{"compound": "hexagonal O3 Ti1 Y1", "space_group": "No. 194", "method": "PBE", "density of states within about 0.2 eV of the Fermi level [states/eV per atom]": 0.512, "spin polarisation near the Fermi level [%]": 48.61, "largest spin moment on one atom [μB]": 0.172, "energy relative to the R-3c structure [meV/atom]": -66.65, "measured": "O3 Ti1 Y1 (Pnma): ordered moment = 0.753 μB (for Ti, 2 K, neutron powder diffraction)"}